Simulation summary

1. O7 Ta1 Y3 (No. 63), Hf_Ta, site fraction 1/4: r²SCAN calculated widest DOS gap near the Fermi level EF 4.197 eV, calculated electronic gap between occupied and empty levels 0.000 eV
2. ordered In0.75Al0.25P0.75Sb0.25 (No. 8): DD-RSH-CAM calculated widest DOS gap near the Fermi level EF 1.030 eV, calculated electronic gap between occupied and empty levels 1.030 eV
3. O3 Pd1 Ra2 (No. 71): HISS calculated widest DOS gap near the Fermi level EF 2.383 eV, calculated electronic gap between occupied and empty levels 2.383 eV
4. Cu2 Mn1 S4 Si1 (No. 121): RS-DDH calculated widest DOS gap near the Fermi level EF 2.178 eV, calculated electronic gap between occupied and empty levels 2.178 eV, largest atomic spin magnetic moment 4.397 μ_B; vs expt.: Cu2 Mn1 S4 Si1 (Pmn21): ordered moment 4.1 μB (for Mn, give or take 0.1, at 2 K, by neutron diffraction, on a powder)